We ran HSE06@PBE on monoclinic As3Cd2I (C2/c) ((010) biaxial strain, ε∥ = +2%, ε⊥ = 0) and found that its theoretical Eg^dir is 1.679 eV.
When monoclinic Au6CoMnPt (Cm) is calculated with DFT (LDA), the DOS near EF (about ±0.2 eV) is 0.901 states/eV per atom, the spin polarisation in the vicinity of the Fermi level is -65.04 % and the largest atomic spin magnetic moment is 3.941 μB.
We ran DFT-r2SCAN on tetragonal CoNi2PtSi4 (I4mm) and found that its volume is 12.0 Å³/atom.
We ran DFT (LDA) on tetragonal In3Ti2 (P4/m) and found that its DOS near EF (about ±0.2 eV) is 0.628 states/eV per atom.
When tetragonal HfInRhRu (P4/nmm) is calculated with LAK (remark: doubtful: it includes the strain energy of another functional's geometry), the relative energy vs. F-43m ordering is -10.58 meV atom⁻¹.
When monoclinic Ag3P11 (Cm) (at p = 1.5 GPa) is calculated with vdW-DF3-opt1, the theoretical band gap is 0.79 eV.
We ran DFT (LDA) on rhombohedral Cd4HgTe5 (R3m) (remark: without LO-TO splitting) and found that its ω_max(Γ) is 167 1/cm.
We ran PBEsol+U on Ba2UMnS6 (Fm-3m) and found that its net magnetization is 0.50 μB per atom.
When MoZr2N (Immm) is calculated with MACE-MPA-0 (machine-learned potential) (remark: without LO-TO splitting), the ω_max(Γ) is 512 1/cm.
We ran PBEsol+SOC on hexagonal Ge3La (P63/mmc) (constrained to the EuGe3 lattice) (remark: doubtful) and found that its DOS near EF (about ±0.2 eV) is 0.365 states/eV per atom.
When tetragonal CuGaO3SSr2 (P4/nmm) (+3.6% [001]/[110] shear strain) is calculated with r²SCANh, the theoretical band gap is 1.90 eV. As measured, unstrained CuGaO3SSr2 (P4/nmm) has a band gap of 2.43 eV (powder, diffuse reflectance).
When orthorhombic IrO4Ru (Pmn21) (+1.2% biaxial strain parallel to (001)) is calculated with DFT-PBEsol, the strain energy per atom is 2.934 meV atom⁻¹ and the mean in-plane stress σ∥ (positive = tensile) is 3.857 GPa.
When AlNbO4 (Cmcm) is calculated with DFT-r2SCAN, the volume is 11.7 Å³/atom.
We ran PET-OMat-S (machine-learned potential) on tetragonal PbSe2Te3Zn4 (I-4m2) (remark: without LO-TO splitting) and found that its ω_max(Γ) is 202 1/cm.
When NdCuO3 (Pm-3m) is calculated with SevenNet-0 (machine-learned potential), the ΔEf is -1.92 eV atom⁻¹.
When Mn2FeAl3 (P4/mmm) (+1% biaxial strain in the (001) plane) is calculated with PET-OMat-S (machine-learned potential), the volume is 12.5 Å³/atom.
We ran DFT-PBEsol on tetragonal NiP3Rh4Sr2 (P-4m2) (+1% biaxial strain parallel to (100)) and found that its net magnetization is 0.04 μB per atom.
We ran PET-OMat-S (machine-learned potential) on cubic C2GeP4 (Pn-3m) (remark: without LO-TO splitting) and found that its ω_max(Γ) is 1264 1/cm.
When rhombohedral AlCo3Sc2 (R-3m) (constrained to the Sc2FeCo3 lattice) is calculated with PBEsol+SOC, the DOS near EF (about ±0.2 eV) is 1.385 states/eV per atom.
When rhombohedral C3Ga2Zr5 (R-3m) is calculated with DFT-r2SCAN, the ΔEf is -0.92 eV atom⁻¹.
When monoclinic H2LuO2S2Y (Pm) (-1.2% biaxial strain parallel to (001)) is calculated with DFT-r2SCAN, the volume is 14.9 Å³/atom.
When trigonal AlAu6La2 (P-3m1) ([0001] axis strained uniaxially by -1.6%) is calculated with DFT-PBEsol, the DOS near EF (about ±0.2 eV) is 0.430 states/eV per atom and the stress along the uniaxial loading direction (positive for tension) is -1.025 GPa.
We ran DFT-r2SCAN on monoclinic AgAu3Sn3 (Cm) ((100) biaxial strain, ε∥ = +1%, ε⊥ = 0) and found that its DOS near EF (about ±0.2 eV) is 0.356 states/eV per atom, its strain energy per atom is 2.257 meV atom⁻¹ and its mean in-plane stress σ∥ (positive = tensile) is 1.575 GPa.
When monoclinic BiInPd4Sb2 (Cc) is calculated with PET-OMat-S (machine-learned potential), the ΔEf is -0.41 eV atom⁻¹.